PET-OMat-S (machine-learned potential) predicts that SiGe (R$\bar{3}$m) (+3% biaxial strain in the (11-20) plane, other dimensions held) (remark: without LO-TO splitting) has a top zone-centre optical mode of 454 cm⁻¹. When Si0.5Ge0.5 (diamond-type random alloy, Fd-3m) is measured, the highest zone-centre phonon is 490 cm⁻¹ (film, 300 K, Raman scattering).
GGA-PBEsol gives ScIn2N3 (P3m1) (remark: doubtful) a mean high-frequency relative permittivity of 8.237 and a static refractive index n(0) averaged over directions of 2.870.
AM05 gives Ca$_{2}$HfOS$_{3}$ (Immm) a conduction-band effective mass of 0.43 m_e.
WC gives Be$_{2}$Si$_{2}$P$_{3}$Sb (C2) (remark: doubtful: it includes the strain energy of another functional's geometry) a formation energy per atom of -0.23 eV per atom.
r²SCAN gives CuPt-ordered InAlP$_{2}$ (R3m) a lattice parameter a of 4.018 Å, a c of 19.73 Å, a density of 3.681 g/cm3, a mean NN distance of 2.410 Å, a minimum first-shell coordination distance d$_{min}$ of P of 2.354 Å and a maximum first-shell P–neighbour separation r$_{max}$ of 2.558 Å.
HSE predicts that Ga5Al3As8 (Amm2) has an average volume per atom of 22.9 Å^3/atom.
HSE predicts that Cs$_{2}$InGaSe$_{4}$ (C2) has a formation energy per atom of -1.09 eV per atom.
LDA gives RbAgS (P6$_{3}$/mmc) (remark: without LO-TO splitting) a top zone-centre optical mode of 226 cm⁻¹.